Simulation summary

Compound & Symmetry & Case & Theory & Remark & Result & expt. \\
\hline
triclinic CsP₂H₃O₆ & P1̄ & neutral V_O defect (site 2 of 6), 24-atom simulation cell & r2SCAN+rVV10 & - & calculated maximum gap around the Fermi energy 5.612 eV; calculated energy of the lowest unoccupied state relative to the highest occupied state 5.612 eV & - \\
monoclinic In₂GaSe₃ & C2/m & - & HSE06+D3(BJ) & - & calculated maximum gap around the Fermi energy 1.696 eV; calculated energy of the lowest unoccupied state relative to the highest occupied state 1.696 eV & - \\
α-germanium(II) sulfide & - & Ru_Ge defect, 1 out of 16 & r2SCAN+rVV10 & - & calculated maximum gap around the Fermi energy 1.231 eV; calculated energy of the lowest unoccupied state relative to the highest occupied state 1.231 eV & undoped GeS (orthorhombic, Pnma): band gap 1.65 eV (direct) \\
tetragonal Ga₂Se₂Te & I4₁md & Cl_Se defect, 1 out of 12 & PBEsol+D3(BJ) & - & calculated maximum gap around the Fermi energy 0.913 eV; calculated energy of the lowest unoccupied state relative to the highest occupied state 0.000 eV & - \\
monoclinic ordered CdS₀.₇₅Se₀.₂₅ & Pm & - & LDA & - & calculated maximum gap around the Fermi energy 0.714 eV; calculated energy of the lowest unoccupied state relative to the highest occupied state 0.714 eV & - \\
tetragonal Bi₂MoO₆ & P4₂/mnm & - & r2SCAN+rVV10 & - & calculated maximum gap around the Fermi energy 0.984 eV; calculated energy of the lowest unoccupied state relative to the highest occupied state 0.984 eV & Bi2MoO6 (Pca21): band gap 2.8 eV \\
monoclinic Cu₂ZnSiS₂Te₂ & C2 & - & HSE06 & - & calculated maximum gap around the Fermi energy 1.801 eV; calculated energy of the lowest unoccupied state relative to the highest occupied state 1.801 eV & - \\
Pb3SSe2 & C2/c & - & DD-r2SCANH & - & calculated maximum gap around the Fermi energy 0.890 eV; calculated energy of the lowest unoccupied state relative to the highest occupied state 0.890 eV & - \\
hexagonal La₃YO₆ & P6̄m2 & neutral Y_La defect (site 2 of 3), 30-atom simulation cell & HSE06 & - & calculated maximum gap around the Fermi energy 2.916 eV; calculated energy of the lowest unoccupied state relative to the highest occupied state 2.916 eV & - \\
monoclinic potassium lutetium double tungstate & - & - & HSE06 & - & calculated maximum gap around the Fermi energy 5.056 eV; calculated energy of the lowest unoccupied state relative to the highest occupied state 5.056 eV & - \\
orthorhombic KCuHfS₃ & Cmcm & neutral V_Cu defect, 36-atom simulation cell & r2SCAN+rVV10 & doubtful: the moment doesn't fit the electron count, so bands are partly filled on this k-mesh & calculated maximum gap around the Fermi energy 1.056 eV; calculated energy of the lowest unoccupied state relative to the highest occupied state 0.000 eV & undoped KCuHfS3 (Cmcm): band gap 1.7 eV (powder, diffuse reflectance) \\
rhombohedral La₂CoNiO₆ & R3̄ & - & N12-SX & doubtful & calculated maximum gap around the Fermi energy 1.248 eV & - \\
triclinic LiPVO₄F & P1̄ & Mo_V defect (site 1 of 2), doped with 25% molybdenum & HSE06 & - & calculated maximum gap around the Fermi energy 2.314 eV; calculated energy of the lowest unoccupied state relative to the highest occupied state 2.314 eV; net magnetic moment of the simulation cell (spin only) 9 μ_B & - \\
monoclinic CdSnZnO₃ & P2₁/m & Cu_Zn defect, 1 out of 4 & M05-2X & - & calculated maximum gap around the Fermi energy 4.633 eV; calculated energy of the lowest unoccupied state relative to the highest occupied state 4.633 eV; net magnetic moment of the simulation cell (spin only) 1 μ_B; largest single-site spin moment (m_max) 0.807 μ_B & - \\
monoclinic AgCdAlTe₃ & Cm & Sn_Al defect, 1 out of 6 & HSE06+SOC & doubtful: the cells may be in different spin or electronic states, so their differences needn't come from the stated change & calculated maximum gap around the Fermi energy 0.289 eV & - \\
beta-magnesium molybdate & - & - & GW (G₀W₀@r2SCAN) & - & calculated maximum gap around the Fermi energy 6.348 eV; calculated energy of the lowest unoccupied state relative to the highest occupied state 6.348 eV & band gap 4.97 eV (single crystal, optical absorption edge) \\
hexagonal cadmium(II) telluride & - & Ge_Te defect, doped with 5.56% germanium & r2SCAN & - & calculated maximum gap around the Fermi energy 0.892 eV; calculated energy of the lowest unoccupied state relative to the highest occupied state 0.000 eV & CdTe (P63mc): band gap 1.47 eV (film, UV-Vis absorption) \\
YSeO3F & P21/m & - & HSE06 & - & calculated maximum gap around the Fermi energy 5.507 eV; calculated energy of the lowest unoccupied state relative to the highest occupied state 5.507 eV & - \\
monoclinic ordered Hf₀.₅Ti₂.₅N₂O₃ & Cm & S_N defect (site 1 of 4), 1 out of 12 & PBEsol & - & calculated maximum gap around the Fermi energy 1.631 eV; calculated energy of the lowest unoccupied state relative to the highest occupied state 0.000 eV & - \\
triclinic Na₃MgHP₂O₈ & P1̄ & neutral V_P defect, 45-atom simulation cell & DD-r2SCANH & doubtful & calculated maximum gap around the Fermi energy 7.167 eV & - \\
wolframite-type scandium orthoniobate & P2/c & Ta_Nb defect, 1 out of 4 & HSE06 & - & calculated maximum gap around the Fermi energy 5.197 eV; calculated energy of the lowest unoccupied state relative to the highest occupied state 5.197 eV & ScNbO4 (P2/c): optical gap 4.8 eV (from a fit with excitons, not a Tauc plot, at room temperature, by diffuse reflectance, on a powder) \\
rhombohedral Mg₅ZnO₆ & R32 & neutral Mg_Zn defect, 48-atom simulation cell & M05-2X & - & calculated maximum gap around the Fermi energy 7.970 eV; calculated energy of the lowest unoccupied state relative to the highest occupied state 7.970 eV & - \\
trigonal GeSi₁₁ & P31m & neutral V_Si defect (site 4 of 5), 36-atom simulation cell & LAK & - & calculated maximum gap around the Fermi energy 0.374 eV; calculated energy of the lowest unoccupied state relative to the highest occupied state 0.000 eV & - \\
monoclinic HfAsO₄F & C2/m & - & PBEsol & - & calculated maximum gap around the Fermi energy 4.569 eV; calculated energy of the lowest unoccupied state relative to the highest occupied state 4.569 eV & - \\